Computed values

Task: estimate the MACE-MPA-0+D3(BJ) (machine-learned potential) result for Ca3Sb2S4Te2 (space group R-3m, No. 166) (+1.5% biaxial (0001) strain at constant perpendicular cell length) (remark: without LO-TO splitting).
Answer: highest-frequency Γ mode without LO–TO splitting 292 cm⁻¹

Task: estimate the SevenNet-l3i5 (machine-learned potential) result for CaAl2Te4 (space group P4/nbm, No. 125) (remark: without LO-TO splitting).
Answer: highest-frequency Γ mode without LO–TO splitting 355 cm⁻¹

Q: What does GGA-PBEsol give for hexagonal InGaO3 (-1.5% [11-20] uniaxial strain) (remark: without LO-TO splitting)?
A: The highest-frequency Γ mode without LO–TO splitting is 650 cm⁻¹.

Task: estimate the GGA-PBEsol result for SrCaO4 (space group C2, No. 5) (remark: without LO-TO splitting).
Answer: highest-frequency Γ mode without LO–TO splitting 885 cm⁻¹

Task: estimate the r²SCAN result for Cd3Mg2STe4 (space group R3m, No. 160) (remark: without LO-TO splitting).
Answer: highest-frequency Γ mode without LO–TO splitting 360 cm⁻¹

Task: estimate the SevenNet-0 (machine-learned potential) result for ZrNbMo (space group Imma, No. 74) (remark: without LO-TO splitting).
Answer: highest-frequency Γ mode without LO–TO splitting 220 cm⁻¹

Q: What does r²SCAN give for MgCaO2 (space group R-3m, No. 166) (ε_biax = -1.6% in the (0001) plane) (remark: without LO-TO splitting)?
A: The highest-frequency Γ mode without LO–TO splitting is 544 cm⁻¹.

Task: estimate the GGA-PBEsol result for BaSrCdF6 (space group Imm2, No. 44) (remark: without LO-TO splitting).
Answer: highest-frequency Γ mode without LO–TO splitting 350 cm⁻¹

Q: What does GGA-PBEsol give for TaPt2 (space group Cmcm, No. 63) (+0.75% [100] uniaxial strain) (remark: without LO-TO splitting)?
A: The highest-frequency Γ mode without LO–TO splitting is 176 cm⁻¹.

Q: What does r²SCAN give for RbKSb2F8 (space group C2, No. 5) (remark: without LO-TO splitting)?
A: The highest-frequency Γ mode without LO–TO splitting is 568 cm⁻¹.

Q: What does MACE-MPA-0 (machine-learned potential) give for In2Au2Pd (space group P-3m1, No. 164) (remark: without LO-TO splitting)?
A: The highest-frequency Γ mode without LO–TO splitting is 137 cm⁻¹.

Q: What does MACE-MPA-0 (machine-learned potential) give for HfSn3Zr4N2 (space group Fmmm, No. 69) (in the HfTi3Zr4N2 lattice) (remark: without LO-TO splitting)?
A: The highest-frequency Γ mode without LO–TO splitting is 612 cm⁻¹.

Task: estimate the r²SCAN result for Ni3In2Ge (space group P6/mmm, No. 191) (ε_biax = -2.4% in the (11-20) plane) (remark: without LO-TO splitting).
Answer: highest-frequency Γ mode without LO–TO splitting 314 cm⁻¹

Task: estimate the GGA-PBEsol result for YAl3O6 (space group R3, No. 146) (+0.75% [0001] uniaxial strain) (remark: without LO-TO splitting).
Answer: highest-frequency Γ mode without LO–TO splitting 737 cm⁻¹

Task: estimate the r²SCAN result for Co3PdN (space group Pm-3m, No. 221) (remark: without LO-TO splitting).
Answer: highest-frequency Γ mode without LO–TO splitting 607 cm⁻¹

Measurements on unstrained Sb2SeTe2 (rhombohedral tetradymite-type, R-3m) find a highest zone-centre phonon of 168 cm⁻¹ (300 K, polarised micro-Raman).
Task: estimate the optPBE-vdW result for tetradymite-type Sb2SeTe2 (space group R-3m, No. 166) (applied [1-100]–[0001] shear of +6.75%) (remark: without LO-TO splitting).
Answer: highest-frequency Γ mode without LO–TO splitting 173 cm⁻¹